Calculated properties

| Crystal | Space group | Case | Method | Remark | Result | expt. |
|---|---|---|---|---|---|---|
| InP: the InP(110) surface with 1 Cl, 1 S and 2 H added, structure 6c7964 | - | - | Our DFT code (PBEsol) | - | net change in energy since the start -0.79 eV | - |
| Cs2NaBiCl6 | Fm-3m | - | a fit to the RPA's screening (on r²SCAN's bands) | - | inverse screening length 1.21 Å⁻¹ | - |
| BiPt2Mg2Sb | R3m, #160 | - | r2SCAN | - | net spin moment 0.0 μB/atom | - |
| GaAs: GaAs with 3 As added, in charge state −1, structure b91587 | - | - | r2SCAN | - | net change in energy since the start -1.34 eV | - |
| SnCs2BrF5 | I4mm, #107 | - | r²SCAN+rVV10 | - | cell volume per atom 22 Å³/atom | - |
| SnLi6Ge2O9 | C2/m, #12 | - | HSE06, on the structure from r²SCAN, of the electrons alone, at long wavelengths | - | index of refraction calculated with HSE06 1.807; birefringence Δn calculated with HSE06 0.109 | - |
| SmPt3Si | P4mm | - | r2SCAN | - | formation energy per atom -1.2 eV atom⁻¹ | - |
| WS2 doped to 10^20.23 cm⁻³ with tantalum, grown at 600 °C in 10^−3.5 bar of hydrogen with the anion chemical potential a fraction 0.3 of the way from the anion-poor to the anion-rich limit, and subsequently annealed at 425 °C | - | - | Our DFT code (r²SCAN) | hydrogen from H2 or its compound with the anion, whichever gives it the lower chemical potential | log10 hole carrier concentration (cm-3) 20.23; acceptor ionization energy 0.110 eV; log₁₀ of the solute saturation concentration in cm⁻³ 20.43; dopant supersaturation -0.0972 eV | - |
| Al3Sc with 3% Re substituted for Sc | - | - | VASP (PBEsol), unrelaxed | - | anti-phase boundary (APB) energy on the primary slip plane 569 mJ/m²; cross-slip plane antiphase boundary energy 406 mJ/m²; solute-induced change in lattice parameter -0.770 % | - |
| SrZnF4 | I41/a | - | r2SCAN | - | volumetric mass density 4.41 g/cc; cohesive energy (E_coh) 4.53 eV atom⁻¹ | - |
| BiAgBa | P4/nmm, #129 | (001) surface plane | r2SCAN | - | surface formation energy 0.3 J m⁻² | - |
| CuYSe2 | C2/m, #12 | - | r2SCAN | - | cell volume per atom 23 Å³/atom | - |
| layer of Pd3Cu on the (0001) face of osmium (strain −2%, temperature 180 °C) | - | - | Our DFT code (PBE) | - | E_exch with layer 2 (minimum) 1.46 eV; adsorption energy of CO -1.47 eV; νM–CO (atop) 429 cm⁻¹; wavenumber of the C–O stretching vibration of CO adsorbed atop 2057 cm⁻¹ | - |
| Mg3LaP3 | P6_3/mmc, #194 | - | r2SCAN | - | cell volume per atom 24 Å³/atom | - |
| AgSe | C2/m, #12 | - | r²SCAN+rVV10 | - | computed band gap 0.0 eV | - |
| Cs2PdH4 | P42/mnm | - | r²SCAN+rVV10 | - | net spin moment 0.0 μB/atom | - |
| GaSb doped to 10^20.1 cm⁻³ with zinc, grown at 700 °C in 10^−1 bar of hydrogen with the anion chemical potential a fraction 0.8 of the way from the anion-poor to the anion-rich limit, and subsequently annealed at 400 °C | - | - | HSE (33% exact exchange) defect energies in mass action | in holes, at the solubility limit | log10 of the maximum achievable doping in cm⁻³ 20.53 | - |
| IrTiGe | Pnma, #62 | (100) surface plane | r2SCAN | - | surface formation energy 1.8 J m⁻² | - |
| Pt7Si3 | Im-3m, #229 | - | r2SCAN | - | net spin moment 0.0 μB/atom | - |
| Br/Si4/H stack (strain −2.5%, 2.2E13 electrons/cm²) | - | - | VASP (PBE, rigid bands) | - | Stark shift of the band gap 29 meV; gate voltage Vg 1.73 V; t_CET 1.47 nm | - |
| calcium disilicide (CaSi2) | I4_1/amd, #141 | - | r2SCAN | - | cell volume per atom 20 Å³/atom | CaSi2 (P-3m1): volume 22.25 Å³/atom (diffraction) |
| ErNaCl4 | P2/c, #13 | element: Na, temperature: 600, vacancies: 2 | PET-OMat corrected by r²SCAN+rVV10, by classical dynamics | - | Arrhenius activation energy of sodium diffusivity with 2% of sodium sites unoccupied from MD simulations using a DFT-corrected machine-learning potential 0.95 eV | - |
| calcite-type aluminum orthoborate | R-3c, #167 | face: (0 0 1) | PET-OMat, on slabs that it relaxed and DFT didn't | - | average surface energy of the equilibrium crystal shape from slabs relaxed only with a machine-learning potential 0.88 J m⁻²; area fraction of the dominant facet family in the Wulff shape (slabs relaxed by MLIP only) 85 %; equilibrium morphology flatness (slabs optimized with a machine-learning force field alone) 1.48; elongation of the equilibrium crystal shape from slabs relaxed only with a machine-learning interatomic potential 1; equilibrium morphology sphericity from slabs optimized solely with a machine learning force field 0.84; Wulff-shape A_{001}/A_total (MLFF-only slab relaxation) 0.0 % | - |
| complex of four-coordinated O with neighboring Ti and Mg atoms in Y2O3 under Δμ(O) = −2 eV conditions | - | - | Our DFT code (r²SCAN, Freysoldt) | Fermi level 2 eV below the conduction edge | E_form 1.07 eV | - |
| B2 ZnMn | - | - | r2SCAN | - | largest atom-resolved magnetic moment 3.82 Bohr magnetons; magnetic polarization J 0.00 T; magnitude of the spin polarization at the Fermi level 0.0 %; energy change from FM to the most stable non-FM ordering -27 meV per magnetic atom | Mn0.50Zn0.50 (alloy, β1, CsCl type, Pm-3m): ordered moment 3.4 μB (for Mn, canted, total Mn moment, neutron diffraction) |
| ScSeCl | Pmmn, #59 | (001) surface plane | r²SCAN+rVV10 | - | surface formation energy 0.1 J m⁻² | - |
| Nb-doped (10^20.7 cm⁻³) WS2 alloyed with 5% WSe2 and grown at 1100 °C with an anion share of 0.65 | - | - | VASP (PBEsol) | - | log10 hole carrier concentration (cm-3) 20.70; acceptor ionization energy 0.108 eV; dopant supersaturation -0.134 eV | - |
| WTa3Li2O12 | Cmm2, #35 | - | r2SCAN | - | cell volume per atom 11 Å³/atom | - |
| Mo2MgCN2 | P6_3/mmc, #194 | - | r2SCAN | - | volumetric mass density 7.17 g/cc; formation energy ΔEcp relative to the most competing phases 6 meV/atom; cohesive energy (E_coh) 5.78 eV atom⁻¹; D(EF) 0.09 per eV per atom | - |
| layer of Al2In2AsSb3 on −2.5%-strained Ga3InSb4, starting with the cation plane | - | - | HSE06 with PBE spin-orbit shift and PBE potential alignment | positive if it keeps its carrier in the second material | valence-band offset ΔEv 0.340 eV; CBO 0.0387 eV | - |
| Ni3Si5As | Imm2, #44 | hydrogen interstitial | r2SCAN | - | binding energy Eb of one inserted H atom -1.16 eV; volume occupied by a single inserted H atom 6.5 Å^3; Δμ_tot of the cell upon incorporation of a single H atom 0.00 Bohr magnetons | - |
| Pt2Re | I4/mmm, #139 | - | PBE | - | formation energy per atom -0.1 eV atom⁻¹ | - |